Calculated properties

At the DFT (LDA) level, O4SnZr in No. 65 shows an average volume per atom of 12.2 Å³/atom.
At the DFT-PBE level, BCo4Tb in No. 191 shows an average volume per atom of 12.4 Å³/atom.
According to DFT-PBEsol, ordered Hf0.5Ti0.5C in No. 59 has an average volume per atom of 11.2 Å³/atom.
According to GFN1-xTB (tight binding), ordered Si0.5Sn0.5 in No. 8 (under uniaxial strain of -3% in the [010] direction) has an average volume per atom of 26.5 Å³/atom.
At the PBE+U level, O6SV2 in No. 136 shows an average volume per atom of 10.2 Å³/atom.
According to DFT-PBE, In2N5Sc2Y in No. 8 (-3% isotropic strain within the (001) plane) has an average volume per atom of 12.4 Å³/atom.
According to DFT-PBEsol, Pb4SeTe3 in C2/m has an average volume per atom of 31.9 Å³/atom.
At the PET-MAD-S 1.6 (machine-learned potential) level, CuInSe2 in P-4m2 shows an average volume per atom of 24.6 Å³/atom. Experimentally, CuInSe2 (I-42d) has a volume of 24.26 Å³/atom (diffraction).